DFT results

At the PBE level, K2TlBi [Fm-3m, #225] shows a cell volume per atom of 38.1 Å³/atom.
At the PBE level, CrBS3 [R-3c, #167] shows a cell volume per atom of 16.1 Å³/atom.
Experimentally, MnAs (Pnma) has a volume of 16.73 Å³/atom (diffraction). According to r²SCAN, MnAs [P6/mmm, #191] has a cell volume per atom of 17.5 Å³/atom.
At the r2SCAN+rVV10 level, Cs3BaBr5 [C2/c, #15] shows a cell volume per atom of 43.7 Å³/atom.
At the PBE level, CaFeRh2B2 [Cmmm, #65] shows a cell volume per atom of 12.5 Å³/atom.
According to PBE, NiSc2TiO6 [R3, #146] has a cell volume per atom of 11.1 Å³/atom.
According to r²SCAN, Pd5In4 [P4/m, #83] has a cell volume per atom of 18.3 Å³/atom.
At the r²SCAN level, K2PdPo2 [Immm, #71] shows a cell volume per atom of 35.1 Å³/atom.
According to r²SCAN, LaAu2Bi [P6_3/mmc, #194] has a cell volume per atom of 25.4 Å³/atom.
When K2NiAs2 (Cmcm) is measured, the volume is 26.32 Å³/atom (diffraction). At the PBE0 level, K2NiAs2 [Cmcm, #63] shows a cell volume per atom of 26.8 Å³/atom.
According to r2SCAN+U, Mn2CrCl6 [Pnnm, #58] has a cell volume per atom of 22.7 Å³/atom.
At the r2SCAN+U level, Pb2Fe2O5 [P4mm, #99] shows a cell volume per atom of 14.3 Å³/atom.